First-principles data

Q: What does HSE give for orthorhombic GaAlZr$_{6}$Se$_{2}$ in Amm2?
A: The volume is 21.1 Å³/atom.

Task: estimate the DFT-LDA result for tetragonal Al$_{2}$AgNaSe$_{4}$ in I$\bar{4}$.
Answer: volume 24.4 Å³/atom

Task: estimate the SOGGA result for monoclinic Ni$_{10}$TiTa in C2/m.
Answer: volume 11.1 Å³/atom

Q: What does PET-MAD-S 1.6 (machine-learned potential) give for orthorhombic IrGe$_{4}$ in Ccce (remark: doubtful: it relaxed to a cell whose proportions differ from the given one's by over 8%)?
A: The volume is 17.3 Å³/atom.

Q: What does MACE-MPA-0 (machine-learned potential) give for triclinic Ga$_{2}$MgSeSTe$_{2}$ in P1?
A: The volume is 29.1 Å³/atom.

Task: estimate the PET-OMat-S (machine-learned potential) result for orthorhombic FeSc$_{3}$C$_{4}$ in Immm.
Answer: volume 11.2 Å³/atom
When it is measured, the volume is 11.16 Å³/atom (293 K, diffraction).

Task: estimate the rVV10 result for TaMn2S6 in C2/m.
Answer: volume 18.8 Å³/atom

Q: What does PET-OMat-S (machine-learned potential) give for tetragonal Bi$_{2}$NiTi$_{4}$ in I4/mcm?
A: The volume is 19.5 Å³/atom.

Q: What does HSE12s give for tetragonal NiRuSr$_{2}$Si$_{2}$ in P$\bar{4}$m2?
A: The volume is 23.8 Å³/atom.

Q: What does r²SCAN give for trigonal Bi$_{8}$Pt$_{4}$PdNi$_{3}$ in P$\bar{3}$m1?
A: The volume is 21.6 Å³/atom.

Task: estimate the r²SCAN+D3(BJ) result for monoclinic InSbSTe$_{2}$ in Pm.
Answer: volume 29.0 Å³/atom

Q: What does r²SCAN give for monoclinic AgCo$_{7}$ in Cm?
A: The volume is 11.5 Å³/atom.

Task: estimate the rev-vdW-DF2 result for monoclinic BiSbSTe$_{2}$ in Cm.
Answer: volume 30.6 Å³/atom

Q: What does SevenNet-l3i5 (machine-learned potential) give for orthorhombic Cu$_{5}$Pt$_{6}$W in Cmmm?
A: The volume is 14.2 Å³/atom.

Task: estimate the r²SCAN result for tetragonal AlZnZr$_{2}$ in I4/mmm.
Answer: volume 18.8 Å³/atom

Task: estimate the r²SCAN result for LiNbO3-type zinc metastannate.
Answer: volume 11.3 Å³/atom

Q: What does LAK give for cubic Al$_{4}$P$_{3}$N in Pm$\bar{3}$m?
A: The volume is 14.3 Å³/atom.

Task: estimate the EAM (force field) result for monoclinic Al$_{6}$Ag$_{5}$ in C2/m.
Answer: volume 16.7 Å³/atom

Task: estimate the WC result for tetragonal lutetium phosphate in P4/nbm.
Answer: volume 10.3 Å³/atom
Measurements on LuPO4 (I41/amd) find a volume of 11.40 Å³/atom (diffraction).

Task: estimate the r²SCAN result for cubic Ir$_{12}$V$_{3}$Sc in Im$\bar{3}$m.
Answer: volume 14.2 Å³/atom

Q: What does GGA-PBEsol give for tetragonal Co$_{2}$NdB$_{2}$ in I4/mmm?
A: The volume is 12.0 Å³/atom.
In the lab, Co2NdB2 (P-1) shows a volume of 12.69 Å³/atom (300 K, diffraction).

Q: What does HSE give for HgZn3S4 in P3m1?
A: The volume is 21.4 Å³/atom.

Task: estimate the GGA-PBEsol result for trigonal PdCo$_{6}$Fe in P3m1.
Answer: volume 11.1 Å³/atom

Task: estimate the r²SCAN result for KNa2Sb in Fm-3m.
Answer: volume 28.7 Å³/atom

Task: estimate the PET-OMat-S (machine-learned potential) result for orthorhombic IrTaGe in Pnma.
Answer: volume 15.8 Å³/atom

Task: estimate the PET-OMAD-S+D3(BJ) (machine-learned potential) result for Sn2BiSbSe5 in Cm.
Answer: volume 26.5 Å³/atom

Q: What does r²SCAN give for rhombohedral CuK$_{4}$RbSb$_{2}$ in R$\bar{3}$m?
A: The volume is 36.4 Å³/atom.

Task: estimate the GGA-PBEsol result for tetragonal Pd$_{9}$WMg$_{2}$ in P4/mmm.
Answer: volume 14.8 Å³/atom

Task: estimate the r²SCAN result for monoclinic Al$_{2}$Zn$_{2}$Au$_{5}$ in C2/m.
Answer: volume 16.7 Å³/atom

Q: What does GGA-PBEsol give for tetragonal Zn$_{2}$CuTa in P4mm?
A: The volume is 14.0 Å³/atom.

Q: What does r²SCAN+D3(BJ) give for triclinic Zn$_{3}$As$_{2}$O$_{8}$ in P$\bar{1}$?
A: The volume is 11.9 Å³/atom.
In experiments on Zn3As2O8 (P21/c), the volume is 13.25 Å³/atom (diffraction).

Task: estimate the GGA-PBEsol result for α-quartz GeO2 in P3221.
Answer: volume 13.6 Å³/atom
In the lab, it shows a volume of 13.54 Å³/atom (298 K, diffraction).